{"formula": "AgLiTe2Zn", "sg": "P3m1", "xc": "CAM-B3LYP", "calculated smallest direct gap [eV]": 3.894}
{"formula": "AlBrS", "sg": "Pmn2_1", "xc": "r2SCAN+D3(BJ)", "lowest optical phonon at the zone centre (negative if imaginary) [cm⁻¹]": 48.91}
{"formula": "Li4Sn2Se3STe2", "sg": "P1", "xc": "MACE-MPA-0+D3(BJ) (machine-learned potential)", "bulk modulus [GPa]": 27}
{"formula": "BeF2H2Mg", "sg": "C2", "xc": "r2SCAN", "density [g/cm³]": 1.374, "mean distance to the nearest neighbour [Å]": 1.540, "mean distance from Be to its 4 nearest neighbours [Å]": 1.500, "mean distance from Mg to its 4 nearest neighbours [Å]": 1.834}
{"formula": "CaCuLaPd", "sg": "F-43m", "xc": "LDA", "formation energy [eV/atom]": -0.39}
{"formula": "BeHg2SSe2", "sg": "P3m1", "xc": "PBEsol", "lowest optical phonon at the zone centre (negative if imaginary) [cm⁻¹]": 10.65}
{"formula": "AlAu5", "sg": "Cmmm", "xc": "HSE06", "density of states within about 0.2 eV of the Fermi level [states/eV per atom]": 0.252}
{"formula": "MgHg2Te3", "sg": "Cmc21", "xc": "r2SCAN+D4", "electron effective mass [m_e]": 0.08}
{"formula": "Pd8SiGe3", "sg": "I4mm", "xc": "PBEsol", "density of states within about 0.4 eV of the Fermi level [states/eV per atom]": 0.204, "shear modulus (Hill average) [GPa]": 45.98, "Young's modulus (Hill average) [GPa]": 126.9, "highest zone-centre vibration of the computed cell [cm⁻¹]": 392.3, "energy of mixing from Pd2Si and Pd2Ge in the P4/nmm structure [meV/atom]": 1.928, "Poisson's ratio (Hill average)": 0.380}
{"formula": "InAl4P5", "sg": "R3m", "case": "at 4.5 GPa", "xc": "LDA", "calculated smallest direct gap [eV]": 1.961}
{"formula": "AsGa3P2", "sg": "I-4m2", "case": "constrained to the Al3P2As lattice", "xc": "r2SCAN", "mean distance to the nearest neighbour [Å]": 2.389, "mean distance from the Ga site to its 4 nearest neighbours [Å]": 2.399}
{"formula": "Al3Co5", "sg": "Im-3m", "xc": "PBEsol", "density of states within about 0.4 eV of the Fermi level [states/eV per atom]": 0.894, "spin polarisation near the Fermi level [%]": -33.67, "largest spin moment on one atom [μB]": 1.678}
{"formula": "Al4S2Se3", "sg": "C2/m", "xc": "r2SCAN", "density [g/cm³]": 3.842, "mean distance to the nearest neighbour [Å]": 2.493, "lattice constant a [Å]": 12.42, "lattice constant b [Å]": 3.664, "lattice constant c [Å]": 9.107, "β of the conventional cell [°]": 121.5}
{"formula": "MoRh", "sg": "P4/mmm", "xc": "r2SCAN+rVV10", "formation energy [eV/atom]": -0.18}
{"formula": "BCNi4Sc2Si2", "sg": "Amm2", "xc": "PET-OMat-S (machine-learned potential)", "remark": "without LO-TO splitting", "highest zone-center phonon [cm-1]": 599}
{"formula": "AsNa3S4", "sg": "Pmn2_1", "xc": "HSE06", "volume [Å³/atom]": 27.3}
{"formula": "Sb2Se2Te", "sg": "R-3m", "case": "uniaxially strained by -1% along [0001]", "xc": "PET-OMat-S+D3(BJ) (machine-learned potential)", "energy relative to the unstrained cell [meV/atom]": 0.261, "uniaxial stress, positive in tension [GPa]": -0.231}
{"formula": "CuSc2Zn3", "sg": "R-3m", "xc": "rSCAN", "density of states within about 0.2 eV of the Fermi level [states/eV per atom]": 0.595}
{"formula": "ScPtNiIn", "sg": "I-4m2", "xc": "PBEsol", "volume [Å³/atom]": 16.1}
{"formula": "AsO4Sb", "sg": "I4_1md", "xc": "r2SCAN", "volume [Å³/atom]": 12.5, "experiment": "AsO4Sb (P21/m): volume 14.65 Å³/atom (diffraction)"}
{"formula": "BaCdO8S2", "sg": "R-3", "xc": "LDA", "calculated smallest direct gap [eV]": 4.603}
{"formula": "AsGe2PRu4Y2", "sg": "Amm2", "xc": "HSE06", "density of states within about 0.4 eV of the Fermi level [states/eV per atom]": 0.276, "shear modulus (Hill average) [GPa]": 92.20, "Young's modulus (Hill average) [GPa]": 232.1, "highest zone-centre vibration of the computed cell [cm⁻¹]": 389.1, "Poisson's ratio (Hill average)": 0.259, "longitudinal speed of sound in a polycrystal [km/s]": 5.875}
{"formula": "Ga2NP", "sg": "Cm", "xc": "PBEsol", "shear modulus (Hill average) [GPa]": 63.49, "Young's modulus (Hill average) [GPa]": 160.8, "highest zone-centre vibration of the computed cell [cm⁻¹]": 560.8, "energy of mixing from GaN and GaP in the P63mc structure [meV/atom]": 235.2, "Poisson's ratio (Hill average)": 0.267, "Vickers hardness (empirical estimate) [GPa]": 9.586}
{"formula": "B-Ta2O5", "sg": "C2/c", "xc": "r2SCAN+rVV10+SOC", "volume [Å³/atom]": 11.8, "experiment": "Ta2O5 (Pmmm): volume 12.73 Å³/atom (diffraction)"}
{"formula": "MgSbTa", "sg": "P4/nmm", "xc": "rev-vdW-DF2", "density of states within about 0.2 eV of the Fermi level [states/eV per atom]": 0.753}
{"formula": "B-type Sc2O3", "sg": "C2/m", "case": "-1.5% uniaxial strain along [001]", "xc": "PBEsol", "lowest optical phonon at the zone centre (negative if imaginary) [cm⁻¹]": 118.3, "mean electronic relative permittivity": 5.066, "long-wavelength refractive index (mean over directions)": 2.251, "experiment": "unstrained Sc2O3 (Ia-3): electronic permittivity 4 (from n squared); unstrained Sc2O3 (cubic, Ia-3): refractive index 1.9943 (at 589 nm)"}
{"formula": "Co2FeSi", "sg": "Fm-3m", "case": "+2.25% (001) biaxial strain, out-of-plane dimension fixed", "xc": "HSE06", "density of states within about 0.2 eV of the Fermi level [states/eV per atom]": 0.118, "spin polarisation near the Fermi level [%]": 100, "largest spin moment on one atom [μB]": 3.329, "energy relative to the unstrained cell [meV/atom]": 16.44, "mean in-plane stress, positive in tension [GPa]": 9.910, "experiment": "unstrained Co2FeSi (L2_1 full Heusler, Fm-3m): ordered moment 2.6 μB (for Fe, 300 K, XMCD at L2)"}
{"formula": "Ge4HfV4Zr3", "sg": "I4mm", "xc": "HSE06", "calculated band gap [eV]": 0.00}
{"formula": "HfNi6Ga", "sg": "P4/mmm", "xc": "PET-OMat-S (machine-learned potential)", "remark": "without LO-TO splitting", "highest zone-center phonon [cm-1]": 262}
{"formula": "Na3HF2", "sg": "Immm", "case": "-1.6% uniaxial strain along [001]", "xc": "SevenNet-0 (machine-learned potential)", "energy relative to the unstrained cell [meV/atom]": 0.623, "uniaxial stress, positive in tension [GPa]": -0.952}
{"formula": "ReAlPb", "sg": "P4/nmm", "xc": "PET-OMAD-S (machine-learned potential)", "lowest optical phonon at the zone centre (negative if imaginary) [cm⁻¹]": 43.76}
{"formula": "NbRh2", "sg": "P63/mmc", "xc": "HSE06", "calculated band gap [eV]": 0.00}